NTa3 (20-21) (space group P6_322) was studied in r2SCAN meta-GGA, where its vacuum work function equals 3.72 eV.

Within r2SCAN+U, CuFO3Ta (space group P-1) is found to have an incompressibility of 111 GPa.

Within DD-r2SCANH with spin-orbit coupling, CuZn2AlS4 (space group I-42m) is found to have a computed band gap of 3.58 eV.

Within r2SCAN+U, O17V9 (space group P-1) is found to have a shear modulus G of 105 GPa and an E of 271 GPa.

Dy4Ga12Pd (space group Im-3m) was studied in r2SCAN with the coupling to phonons, where its γ (r2SCAN) equals 10.79 mJ/(mol K²).

Within Boltzmann equation in r2SCAN, Ag2SiSrTe4 (space group I222) is found to have a mean relative spectral width of the phonon modes at room temperature from Boltzmann transport theory at the r²SCAN level of 36.98 %.

The (001) surface of Mn3Co (space group Cmcm) was studied in r2SCAN meta-GGA, where its γ_surf equals 1.98 J m-2.

Within r2SCAN meta-GGA, Ba3Ir2O9 (space group R-3m) is found to have an atomic volume of 14.0 Å^3/atom.

Within HSE06 hybrid DFT, Ca5O13V3 (space group P6_3/m) is found to have a computed band gap of 3.43 eV.

Measurements on As4S4 (C2/c) find a volume of 25.08 Å³/atom (diffraction). Within r2SCAN+rVV10, tetraarsenic tetrasulfide (space group C2/c) is found to have an atomic volume of 25.1 Å^3/atom.

Within HSE06 hybrid DFT, bismuth orthoborate (space group P2_1/c) is found to have a computed band gap of 4.41 eV.

Cs2AuHg (space group Amm2) was studied in r2SCAN meta-GGA, where its theoretical density equals 6.18 g/cm^3, its formation energy with respect to competing phases equals -6 meV per atom, its E_coh per atom equals 1.63 eV atom⁻¹ and its total density of states (TDOS) at E_F equals 0.56 per eV per atom.